Computed values

| crystal | symmetry | case | functional | result | measured |
|---|---|---|---|---|---|
| LaYCu2O4 | P-3m1 | - | r²SCAN | elastic stiffness coefficient c33 243.4 GPa; elastic stiffness coefficient c44 11.29 GPa; Poisson's ratio (Hill) 0.386; longitudinal wave velocity of the polycrystalline aggregate 5.460 km/s; transverse sound velocity vt of the polycrystalline aggregate 2.349 km/s; elastic Debye temperature θD 309.0 K | - |
| C40 molybdenum disilicide | - | -3% uniaxial deformation along [0001] | r²SCAN | volume 13.1 A^3/atom | unstrained MoSi2 (I4/mmm): volume = 13.42 Å³/atom (diffraction) |
| MgGa2Te4 | P-42m | - | r²SCAN | unit-cell parameter a 5.991 Å; unit cell dimension c 6.332 Å; density 4.925 g/cc; average distance from each atom to its closest neighbor 2.674 Å | - |
| TlGaSeTe | P-6m2 | -4.5% biaxial strain in the (0001) plane, other dimensions held | r2SCAN+D3(BJ) | average in-plane stress (tensile positive) -3.489 GPa | - |
| Ce2HfN2S2 | I4/mmm | - | GGA-PBEsol | volume 17.5 A^3/atom | - |
| orthorhombic AgCuGeHgSe4 | Ama2, #40 | - | GGA-PBEsol | volume 24.5 A^3/atom | - |
| rock-salt niobium carbide | - | - | MS-PBEl | volume 11.2 A^3/atom | volume = 11.16 Å³/atom (diffraction) |
| AgInSe2 | R-3m | - | r²SCAN | density of states within about 0.2 eV of the Fermi energy 0.211 states/eV per atom; average band velocity magnitude at EF 3.524 10⁵ m/s | - |